DFT results

(001)-oriented monoclinic Au3Ag4In2 surface (space group C2/m, monoclinic), 8.2 Å film
functional: HSEsol+SOC
calculated band gap: 0.00 eV

Ca, (0001) thin film, about 13 Å thick
functional: HISS+SOC
calculated band gap: 0.00 eV

(001)-oriented orthorhombic MgLa3Al surface (space group Cmcm, orthorhombic), 8.2 Å film
functional: HSE12
calculated band gap: 0.00 eV

Hf2Zr2SnS10 (space group C2/m), sheet, 1 layer
functional: r²SCAN+D3(BJ)
calculated band gap: 1.35 eV

SrAuAs (space group P-6m2)
functional: HSE12s
calculated band gap: 0.00 eV

(10-10)-oriented hexagonal Fe2Si surface (space group P-62m, hexagonal), 11.1 Å film
functional: PBEsol+DMFT
calculated band gap: 0.00 eV

MnCoGa (space group I4mm)
functional: HSEsol
calculated band gap: 0.00 eV

(100)-oriented monoclinic Ta2Nb4CN5 surface (space group C2/m, monoclinic), 5.6 Å film
functional: r²SCAN+SOC
calculated band gap: 0.00 eV

(110)-oriented tetragonal YTi2Rh3 surface (space group P4/mmm, tetragonal), 8.7 Å film
functional: hybrid DFT (HSE06)
calculated band gap: 0.00 eV

(11-20)-oriented rhombohedral ordered In0.25Al0.75P0.75Sb0.25 surface (space group R3m, rhombohedral), 8.1 Å film
functional: HSEsol
calculated band gap: 1.57 eV

rhombohedral LaY2B6 (space group R-3m, rhombohedral)
functional: HSEsol
calculated band gap: 0.00 eV

(010)-oriented monoclinic Ga2AlP2Sb surface (space group Cm, monoclinic), 4.0 Å film
functional: TASK
calculated band gap: 2.53 eV

CoPd2Ni (space group R3m), (11-20) surface, 5.3 Å film
functional: DFT-LDA
calculated band gap: 0.00 eV

(010)-oriented orthorhombic In2Sn5 surface (space group Immm, orthorhombic), 11.2 Å film
functional: hybrid DFT (HSE06)
calculated band gap: 0.00 eV

rhombohedral Bi2Se2Te (space group R3m, rhombohedral), isolated sheet, 1 layer
functional: HSE06+D3
calculated band gap: 1.41 eV
lab value: bulk Bi2Se2Te (alloy, R-3m): band gap = 0.25 eV (ARPES at 10-80 K)

(110)-oriented cubic TaPtCuZn surface (space group F-43m, cubic), 13.0 Å film
functional: DFT (PBEsol)
calculated band gap: 0.00 eV

(11-20)-oriented hexagonal TiSe surface (space group P-6m2, hexagonal), 10.1 Å film
functional: hybrid DFT (HSE06)
calculated band gap: 0.00 eV

(100)-oriented monoclinic Ir8Rh2Co surface (space group C2/m, monoclinic), 13.2 Å film
functional: hybrid DFT (HSE06)
calculated band gap: 0.00 eV

(100)-oriented tetragonal ordered Ta3W0.5Mo0.5 surface (space group I4/mmm, tetragonal), 11.4 Å film
functional: HISS
calculated band gap: 0.00 eV

(11-20)-oriented hexagonal CrRh3 surface (space group P-6m2, hexagonal), 4.0 Å film
functional: hybrid DFT (HSE06)
calculated band gap: 0.00 eV

(100)-oriented tetragonal Sc2ZrGa2 surface (space group P4/mbm, tetragonal), 11.4 Å film
functional: HISS
calculated band gap: 0.00 eV

(110)-oriented tetragonal ordered Hf0.2Zr0.4Ti0.4N surface (space group I4mm, tetragonal), 6.6 Å film
functional: N12
calculated band gap: 0.00 eV

triclinic TlCrBF6 (space group P1, triclinic)
functional: DFT (PBEsol)
calculated band gap: 1.41 eV

(110)-oriented tetragonal MoRh2Al surface (space group P4/mmm, tetragonal), 6.0 Å film
functional: hybrid DFT (HSE06)
calculated band gap: 0.00 eV